DFT results

L10 NiFe [P4/mmm, #123] by PBE -> average volume per atom 11 Å^3/atom [experimental value: volume = 11.49 Å³/atom (diffraction)]
Mn3PtNi8 [P4/mmm], +1.2% biaxial strain in the (001) plane by PBE -> average volume per atom 12 Å^3/atom
Cu3Te2 [P4mm] by PET-OMat-S (machine-learned potential) -> average volume per atom 20 Å^3/atom
Ti2NBr [Pmm2, #25], +1.5% (001) biaxial strain by PBE -> density of states N(E) averaged over approximately EF ± 0.2 eV 0.566 states/eV per atom, ⟨vF⟩ 2.148 10⁵ m/s, energy difference ΔE with respect to the unstrained lattice 5.501 meV per atom, mean in-plane stress (negative in compression) 4.206 GPa